* BCo₅Si₂ in #140, vanadium dissolved at low concentration: r2SCAN solution enthalpy ΔH_sol of vanadium -0.10 eV, V solution enthalpy at saturation 1.11 eV, change in supercell volume due to one V atom 3.9 Å^3
* NaCuTe in P4/nmm: HSE06 ΔHf -0.66 eV/atom
* PrPd3Au2 in P6/mmm, (0001) surface: RPA, on RPBE's structures H adsorption energy (RPA) -0.50 eV, ΔE_ads of CO at the RPA level -1.07 eV, RPA relative adsorption energy Ead(H) − Ead(CO) 0.56 eV
* AlO₂Rb in #122: DD-r²SCANH with spin-orbit coupling theoretical electronic band gap 7.82 eV
* A15 Ti3Ir in Pm-3n: r²SCAN+rVV10 density ρ 8.98 g cm⁻³, decomposition energy ΔEd (compound minus competing phases) -26 meV per atom, atomisation energy per atom 6.19 eV/atom, Fermi-level density of states 0.94 per eV per atom
* Ag₁₆S₂₄Si₇Sn in #1: r²SCANh volume per atom 21.9 Å3/atom
* BaO₃Se in #11: HSE06 theoretical electronic band gap 5.28 eV
* BaBiLuO₆Sr in #7: r²SCAN+rVV10 volume per atom 14.9 Å3/atom
* Li8TaNb7O24 in R3, Ru on Nb's site: the study of a defect (r²SCAN, along one configuration coordinate) full width at half height of the defect luminescence band at 300 K 0.62 eV, HR factor of the defect 9.5
* Cu₂₄NiS₃₂Sn₄W₃ in #121: r2SCAN bulk modulus B0 80 GPa
* NbO₈W₂ in #11: r²SCAN+rVV10 largest atomic magnetic moment 0.19 μ_B, magnetic polarization J 0.00 T, modulus of the electron spin polarization P(EF) 0.00 %, E(lowest non-FM order) − E(FM) -6 meV per magnetic atom
* IrSiY in #62: LDA bulk modulus B0 164 GPa
* Mg2Ge3O8 in P4332: the study of doping limits (r²SCAN, against HSE06's band edges) p-type pinning energy relative to the VBM 2.45 eV, n-type pinning energy below the CBM 0.53 eV
* AuNb₆Pt in #200: r2SCAN ΔHf -0.30 eV/atom
* S₂ScY in #166: r2SCAN volume per atom 19.4 Å3/atom
* AgErTe₂ in #113: HSE06 (remark: 4f levels left out) theoretical smallest direct gap 1.45 eV, theoretical Eg (with SOC) 1.34 eV
* Cu2B2SeS3 in C2: r2SCAN density ρ 4.57 g cm⁻³, decomposition energy ΔEd (compound minus competing phases) 21 meV per atom, atomisation energy per atom 4.32 eV/atom
* (013)-oriented Th2S3-type O₃Ti₂ surface: r2SCAN work function Φ 3.22 eV; vs lab value: O3Ti2 (R-3c): work function = 3.9 eV (single crystal, (10-12) face, UHV cleaved)
* CdHg₃Se₄ in #31, Al interstitial defect: the study of a defect (r²SCAN, against HSE06's band edges) defect formation energy at mid-gap under the most favorable growth conditions -0.25 eV, midgap interstitial formation energy E_form relative to the elemental phase -2.11 eV
* Ni3Cu in I4/mmm, interstitial Cl: r2SCAN (remark: with the framework broken) binding energy of an extra chlorine atom to the host lattice -4.12 eV
* GaHf₆N₃ in #11: r2SCAN rigidity modulus 98 GPa, E 247 GPa
* AlGd₃O₆ in #36, ion: H, by: interstitial, directions: 1: a search for hops corrected in HSE06 (with a learned potential, which alone relaxed some or all structures) (remark: here with no correction for the supercell's size) hydrogen interstitial migration energy along the most favorable pathway (HSE06) 0.533 eV
* AsBaFZn in #129: HSE06 theoretical electronic band gap 1.02 eV
* La7Bi3N2 in I4/mmm: r²SCAN+rVV10 volume per atom 28.6 Å3/atom
* HgGeSe in P21/m, (110) surface: r²SCAN+rVV10 work function Φ 4.08 eV
* O₃YZr in #5: r2SCAN ΔHf -3.57 eV/atom
* NaBa2ReO6 in Fm-3m: r²SCAN+rVV10 volume per atom 14.1 Å3/atom; vs lab value: volume = 14.18 Å³/atom (diffraction)
* AlGd₂Ru₃ in #194: r2SCAN net magnetic moment μ 2.04 μB per atom
* Ge₃Nb₂O₉Zn in #8: r2SCAN net magnetic moment μ 0.00 μB per atom
* BaNiO₅Pr₂ in #71: r²SCAN+U+rVV10 ΔHf -2.97 eV/atom
* La4Pt3Te in Cmcm: r2SCAN ΔHf -1.36 eV/atom
* Cd₁₆Hg₁₅O₁₆Se₁₆W in #1: r2SCAN density ρ 7.79 g cm⁻³, decomposition energy ΔEd (compound minus competing phases) 224 meV per atom, atomisation energy per atom 2.46 eV/atom, Fermi-level density of states 0.05 per eV per atom